Q: What does GGA-PBEsol give for cubic perovskite CsMgCl$_{3}$ (space group Pm-3m, #221) (remark: without LO-TO splitting)?
A: The highest zone-center phonon frequency is 250 cm⁻¹.

Task: estimate the PBEsol+D3 result for alpha-HgS (-1.6% biaxial strain in the (11-20) plane) (remark: without LO-TO splitting).
Answer: highest zone-center phonon frequency 318 cm⁻¹
In the lab, unstrained HgS (P3121) shows a highest zone-centre phonon of 342 cm⁻¹ (Raman and infrared spectroscopy).

Task: estimate the DFT-LDA result for CsKPdGe₂ (space group No. 187) (+2% biaxial strain in the (10-10) plane).
Answer: energy relative to the unstrained cell 8.035 meV/atom and mean in-plane stress, positive in tension 1.678 GPa

Task: estimate the GAM result for orthorhombic Ag$_{2}$GeTe$_{2}$S (space group Cmc2$_{1}$, #36) (at 2 GPa).
Answer: lowest optical phonon at the zone centre (negative if imaginary) 17.45 cm⁻¹

Task: estimate the SevenNet-0 (machine-learned potential) result for orthorhombic WRh$_{2}$ (space group Cmcm, #63).
Answer: lowest optical phonon at the zone centre (negative if imaginary) 47.08 cm⁻¹

Task: estimate the HSE result for rhombohedral Ga$_{2}$B$_{2}$P$_{3}$Sb (space group R3m, #160).
Answer: volume 17.5 Å³ per atom

Q: What does mTASK give for tetragonal Na$_{3}$VO$_{8}$ (space group I-42m, #121) (remark: doubtful)?
A: The hole mass (harmonic mean over directions) is 5.108 m_e.

Q: What does GGA-PBEsol give for orthorhombic TaMo$_{5}$ (space group Cmmm, #65) (+2% biaxial strain in the (001) plane)?
A: The volume is 16.0 Å³ per atom.

Task: estimate the r²SCAN result for hexagonal Y$_{2}$Zn$_{2}$Te (space group P-6m2, #187).
Answer: computed band gap 0.00 eV

Q: What does MS1 give for tetragonal Al$_{4}$La (space group I4/mmm, #139)?
A: The formation energy is -0.21 eV per atom.
As measured, Al4La (phase not stated) has a formation enthalpy of -42.2 kcal/mol (298 K).

Q: What does LDA+SOC give for tetragonal ZrTa$_{2}$N (space group P4/nmm, #129)?
A: The density of states within about 0.2 eV of the Fermi level is 0.652 states/eV per atom.

Task: estimate the RS-DDH result for orthorhombic ordered Sc$_{0.5}$Al$_{0.5}$N (space group Pmc2$_{1}$, #26).
Answer: computed smallest direct gap 3.381 eV

Q: What does SCAN give for HfZr3Zn4 (space group Im-3m)?
A: The density of states within about 0.2 eV of the Fermi level is 0.243 states/eV per atom.

Task: estimate the GGA-PBEsol result for trigonal Os$_{3}$As$_{2}$ (space group P-3m1, #164).
Answer: density of states within about 0.2 eV of the Fermi level 0.708 states/eV per atom

Q: What does PET-MAD-S 1.6 (machine-learned potential) give for rhombohedral ordered Cs$_{0.5}$K$_{0.5}$Br (space group R-3m, #166) (at 3 GPa) (remark: without LO-TO splitting)?
A: The highest zone-center phonon frequency is 155 cm⁻¹.

Q: What does HSE12+SOC give for CuGeAsTe (space group R3m)?
A: The computed band gap is 0.00 eV.

Q: What does r²SCAN give for cubic Ni$_{2}$SnO$_{4}$ (space group Fd-3m, #227) (remark: not the ground state)?
A: The volume is 11.1 Å³ per atom.

Q: What does r²SCAN give for MoIr3 (space group P63/mmc) (-0.75% biaxial strain in the (0001) plane) (remark: without LO-TO splitting)?
A: The highest zone-center phonon frequency is 215 cm⁻¹.

Q: What does DFT-LDA give for RhCu2Al4 (space group Cmmm)?
A: The elastic Debye temperature is 536.1 K.

Task: estimate the HSE result for Mg3Y6Al2In (space group Immm).
Answer: formation energy -0.39 eV per atom

Task: estimate the rVV10 result for Si2Sb2TeSe5 (space group P1).
Answer: lowest optical phonon at the zone centre (negative if imaginary) 36.56 cm⁻¹

Q: What does DFT-LDA give for rock-salt InP (space group Fm-3m) (+0.5% biaxial strain in the (110) plane)?
A: The density of states within about 0.2 eV of the Fermi level is 0.519 states/eV per atom, the mean Fermi velocity is 7.816 10⁵ m/s, the energy relative to the unstrained cell is 0.452 meV/atom and the mean in-plane stress, positive in tension is 0.815 GPa.

Task: estimate the GGA-PBEsol result for monoclinic ordered Rb$_{0.5}$K$_{0.5}$PF$_{4}$ (space group C2, #5).
Answer: bulk modulus 14 GPa

Q: What does rVV10 give for trigonal Zr$_{3}$Se$_{4}$Te$_{2}$ (space group P-3m1, #164)?
A: The computed band gap is 0.00 eV.

Task: estimate the r²SCAN result for tetragonal LaIrIn$_{3}$ (space group I4mm, #107) (remark: doubtful: it relaxed to a cell whose proportions differ from the given one's by over 8%).
Answer: formation energy -0.52 eV per atom

Task: estimate the HSE result for orthorhombic ordered Sn$_{0.5}$Ge$_{0.5}$O$_{2}$ (space group Pmmm, #47).
Answer: volume 10.7 Å³ per atom

Q: What does HSEsol give for hexagonal Pt$_{5}$In (space group P-62m, #189)?
A: The computed band gap is 0.00 eV.

Q: What does r²SCAN give for orthorhombic SrPd$_{2}$Pt$_{2}$Ag (space group Imm2, #44)?
A: The density is 11.97 g/cm³, the mean distance to the nearest neighbour is 2.839 Å, the lattice constant a is 5.364 Å, the lattice constant b is 5.409 Å, the lattice constant c is 7.633 Å and the mean distance from Pd to its 6 nearest neighbours is 2.699 Å.

Q: What does r²SCAN give for Ta2Pd (space group I4/mcm) (on the lattice of Ta2Ni)?
A: The resistivity times mean free path, ρλ (along c) is 8.595 10⁻¹⁶ Ω m².

Q: What does HISS give for tetragonal MnFeGa$_{2}$ (space group P4/mmm, #123) (remark: doubtful: it relaxed to a cell whose proportions differ from the given one's by over 8%)?
A: The computed band gap is 0.00 eV.

Q: What does HSE give for cubic ordered Hf$_{0.25}$Zr$_{0.75}$P (space group Pm-3m, #221) (remark: without LO-TO splitting)?
A: The highest zone-center phonon frequency is 357 cm⁻¹.

Task: estimate the r²SCAN result for monoclinic ordered MgSe$_{0.5}$S$_{1.5}$ (space group Pm, #6).
Answer: highest zone-centre vibration of the computed cell 489.8 cm⁻¹ and energy of mixing from MgSe2 and MgS2 in the R-3m structure 14.79 meV/atom